At the PET-OMat-S (machine-learned potential) level, the Hf2Ta2CN3 (11-20) surface (#164) (7.7 Å film) shows a surface formation energy of 2.32 J m-2.
According to SG4, the (10-11) surface of Co5Te6 (R-3) (16.2 Å film) has a theoretical E_gap of 0.00 eV.
Experiment gives CaMoO4 (tetragonal scheelite, I41/a) a band gap of 4.5 eV (single crystal, optical absorption). According to DD-RSH-CAM, CaMoO4 (calcium molybdenum oxide) (#141) has a theoretical max. energy gap near EF of 7.287 eV and a theoretical highest occupied to lowest unoccupied eigenvalue gap of 7.287 eV.
At the DFT (r2SCAN) level, Ag2HgGeTe4 (I-4) shows a volume of 32.3 Å³/atom.
At the r2SCAN+D3(BJ)-ATM level, the Y6PdBi2 (10-10) surface (#189) (7.2 Å film) shows a DOS near EF (about ±0.2 eV) of 1.041 states/eV per atom.
According to DFT-PBEsol, Ga substituting for Au (next to 9 Au and 3 Sn) in ζ′-Au5Sn (1 in 20) (remark: doubtful) has an energy of substitution of -0.12 eV.
At the r2SCAN+SOC level, the (100) surface of Sc2Pt2Ga (Immm) (4.2 Å film) shows a theoretical E_gap of 0.00 eV.
According to DFT (r2SCAN), the Zr2TiAu (110) surface (#123) (4.4 Å film) has a vacuum work function of 3.89 eV.
According to DFT-PBEsol, As substituting for O in zircon (ZrSiO4) (1 in 32) has a net spin magnetic moment per cell of 1 Bohr magnetons and a maximum local spin moment of 0.307 Bohr magnetons.
At the DFT-PBEsol level, Ca6CuPtAu (#149) shows a theoretical E_gap of 0.00 eV.
At the DFT (r2SCAN) level, Si substituting for Ga (site 1 of 3) in InGa3As3Sb (#160) (1 in 12) shows a DOS near EF (about ±0.4 eV) of 0.137 states/eV per atom.
According to DFT-PBEsol, the Hf3Se (110) surface (#82) (15.3 Å film) has an average nearest-neighbor distance ⟨dNN⟩ of 2.707 Å, a vertical distance between the film's topmost and bottommost nuclei of 13.43 Å and a minimum nearest-neighbour distance of 2.649 Å.